DFT results

Crystal; Space group; System; Method; Remark; Result; expt.
AlBSb2; R3m, no. 160; at 3 GPa; WC; -; density of electronic states g(E) within roughly 0.2 eV on either side of the Fermi level 0.051 states/eV per atom; -
Si2N2O (disilicon dinitride oxide); Cmc2_1, no. 36; +1.5% biaxial strain in the (010) plane; DFT (PBE); -; V/N 12 Å3/atom; unstrained Si2N2O (Cmc21): volume 11.76 Å³/atom (diffraction)
SnGeSiN4; Pm; -1% uniaxial strain along [100]; DFT (PBEsol); -; "cell parameter a 7.868 Å; cell parameter along the b axis 3.125 Å; c lattice constant 8.117 Å; crystal density 5.161 g/cm^3; average distance from each atom to its closest neighbor 1.828 Å; min. Ge–1NN distance 1.816 Å"; -
B4AlSbAs4; Cm, no. 8; +4.5% shear strain between [010] and [001]; DFT (PBE); -; "average distance from each atom to its closest neighbor 2.137 Å; min. B–1NN distance 2.083 Å; maximum first-shell B–neighbour separation r_max 2.304 Å"; -
TaYBa2F12; C222, no. 21; -; DFT (PBEsol); -; "crystal density 5.230 g/cm^3; average distance from each atom to its closest neighbor 2.135 Å; cell parameter a 7.715 Å; cell parameter along the b axis 11.37 Å; c lattice constant 5.591 Å; average of the 10 shortest interatomic distances from the Ba site 2.774 Å"; -
MoTiCaO6; P312, no. 149; +2% uniaxial strain along [0001], other dimensions held; PET-MAD-S 1.6 (machine-learned potential); -; "strain energy 1.695 meV/atom; tension-positive uniaxial stress 2.098 GPa"; -
TiZrSn2O6; Pmm2, no. 25; +3% uniaxial strain along [001], other dimensions held; optB88-vdW; -; theoretical energy band gap 1.8 eV; -
Sc2Ge2Te5; P-3m1; -0.5% biaxial strain in the (11-20) plane; r2SCAN+rVV10; -; "strain energy 0.431 meV/atom; average of the two in-plane principal stresses (tension taken as positive) -0.410 GPa"; -
ordered In0.75Al0.25P; Cm, no. 8; -1.6% uniaxial strain along [001]; CHGNet 0.3.0 (machine-learned potential); -; V/N 24 Å3/atom; -
Au3Pd2Ir; C2/m, no. 12; -0.8% biaxial strain in the (100) plane; PET-OMAD-S (machine-learned potential); -; V/N 15 Å3/atom; -
W2ThLaB8; Amm2, no. 38; -; DFT (r2SCAN); -; density of electronic states g(E) within roughly 0.4 eV on either side of the Fermi level 0.236 states/eV per atom; -
CdS (cadmium(II) sulfide); I-4m2, no. 119; on the lattice of MnS; DFT (r2SCAN); -; "orientationally averaged effective hole mass (harmonic average) 0.350 m0; frequency of the highest optical mode at Γ in the computed cell 363.0 cm⁻¹"; unstrained CdS (P63mc): hole mass 0.8 m_e (density-of-states)
AlIn4P2Sb3; R3m, no. 160; +1.5% biaxial strain in the (0001) plane; DFT (PBEsol); -; "strain energy 4.056 meV/atom; average of the two in-plane principal stresses (tension taken as positive) 1.444 GPa"; -
TiHfCSi; Pmn2_1, no. 31; +1.2% biaxial strain in the (001) plane; DFT (PBEsol); -; "maximum first-shell Ti–neighbour separation r_max 2.672 Å; relative change in the (001) interplanar spacing -0.136 %"; -
In2Sn; Fm-3m; on the lattice of Mg2Sn; DFT (PBEsol); doubtful; density of electronic states g(E) within roughly 0.2 eV on either side of the Fermi level 0.203 states/eV per atom; -
MgGeZn2O4; P-42m, no. 111; -; DFT (PBEsol); -; orientationally averaged effective hole mass (harmonic average) 1.749 m0; -
Ti6BC3; Amm2; -; DFT (LDA); -; V/N 10 Å3/atom; -
HfCdP2; R3m, no. 160; at 1 GPa; DFT (PBE); -; conduction-band effective mass 0.99 m0; -
Mg2Sn2HfO8; C2/m; -; DFT (PBE); -; average of the 6 shortest interatomic distances from the Hf site 2.113 Å; -
ordered AlSb0.75P0.25; P-43m, no. 215; on the lattice of Al4As3P; B3LYP; -; theoretical minimum direct band gap 1.792 eV; -
Al3Y2BN6; P3m1, no. 156; -; DFT (PBE); -; conduction-band effective mass 0.25 m0; -
ordered Sn0.25Ge0.75Se; Pm, no. 6; -; DFT (LDA); -; V/N 23 Å3/atom; -
hexagonal boron nitride; -; -2.4% uniaxial strain along [1-100]; SCAN; doubtful; orientationally averaged effective hole mass (harmonic average) 1.226 m0; -
CdAs2 (cadmium diarsenide); I4_122, no. 98; +1% biaxial strain in the (001) plane; DFT (PBEsol); -; lowest zone-center optical phonon frequency (negative if imaginary) 47.71 cm⁻¹; -